formula & space group & theory & mean atomic volume [Å3/atom] & observed \\
\hline
hexagonal Cu3Y7 & P63mc & DFT (r2SCAN) & 26.6 & - \\
monoclinic Ca3AgC4O12 & C2 & DFT (r2SCAN) & 12.6 & - \\
tetragonal Ga7AuSr2 & P4mm & DFT (r2SCAN) & 21.0 & - \\
rhombohedral HgPbNa2Br6 & R3 & r2SCAN+rVV10 & 30.7 & - \\
orthorhombic AlGaPt4Sc2 & Amm2 & DFT (r2SCAN) & 16.5 & - \\
monoclinic Ta3Te4S2 & C2/m & r2SCAN+rVV10 & 25.1 & - \\
hexagonal BiSr & P63/mmc & r2SCAN+rVV10 & 39.1 & - \\
orthorhombic AlCu2 & Cmcm & DFT (r2SCAN) & 12.4 & - \\
orthorhombic CoLaSb3 & Pbcm & DFT (r2SCAN) & 24.7 & - \\
monoclinic PuNp2Ba3O9 & C2/m & DFT (r2SCAN) & 17.2 & - \\
trigonal Sr6N3H2Br & P-3m1 & DFT (r2SCAN) & 21.4 & - \\
orthorhombic Na2LuMoO8P & Ibca & DFT (r2SCAN) & 14.0 & - \\
MgIrCuSn & F-43m & DFT (r2SCAN) & 15.8 & - \\
tetragonal Sn2Rh2SrBa & P4mm & DFT (r2SCAN) & 27.7 & - \\
trigonal PuTh2O6 & P-3m1 & r2SCAN+U & 14.2 & - \\
tetragonal AuNi6Cr & P4/mmm & DFT (r2SCAN) & 11.6 & - \\
trigonal ZrUPbO6 & P-31c & DFT (r2SCAN) & 15.9 & - \\
orthorhombic CuVZr & Amm2 & DFT (r2SCAN) & 16.1 & - \\
2H-germanium & - & DFT (r2SCAN) & 22.8 & Ge (Fd-3m): volume 22.63 Å³/atom (298 K, diffraction) \\
cubic InPdRuZr & F-43m & DFT (r2SCAN) & 17.3 & - \\
monoclinic MgBiO2F & P21/m & DFT (r2SCAN) & 14.7 & - \\
hexagonal LaFrS2 & P63/mmc & r2SCAN+rVV10 & 33.0 & - \\
monoclinic At2Br & C2 & r2SCAN+rVV10 & 41.6 & - \\
Y2NiAl7 & I41md & DFT (r2SCAN) & 18.7 & - \\